- TiSiN$_{2}$O(010) surface (Cc), d$_{slab}$ = 5.8 Å: TPSS ionization potential (IP) 5.2 eV
- SnHf$_{2}$SiO$_{8}$ (P-1): SevenNet-l3i5 (machine-learned potential) bulk modulus B 206 GPa
- AlB$_{3}$Sb$_{2}$As$_{2}$ (Pm): DFT (r2SCAN) density 5.071 g/cm³, mean distance to the closest neighbouring atom 2.217 Å, a 6.518 Å, unit cell dimension b 3.704 Å, c lattice constant 12.46 Å, β (conventional cell) 99.79 °
- Mo$_{2}$S$_{3}$Te (P3m1), $\mathrm{v_{S}}$ (q = 0) (site 3 of 3), 24-site supercell: HSEsol (remark: doubtful: the step to a band edge, which was taken from another method's bands, may not hold here) computed electronic gap between occupied and empty levels 0.000 eV
- cubic LaAlO$_{3}$: r2SCAN+D3(BJ)-ATM mean atomic volume 11 Å³ per atom [experiment: volume 11.08 Å³/atom (diffraction)]
- MgGaAlO$_{4}$ (Imma), $\mathrm{v_{Mg}}$ (q = 0), 28-site supercell: DFT (PBEsol) maximum local spin moment 0.399 μB
- W$_{2}$S$_{3}$Se (Cm), sheet, 2-layer slab: HSE06@PBE computed electronic band gap 1.7 eV
- Sb$_{4}$SeTe$_{5}$ (P2/m), sheet, 2-layer slab: RPBE+D3 (remark: doubtful) directionally averaged hole effective mass (harmonic mean) 0.377 m0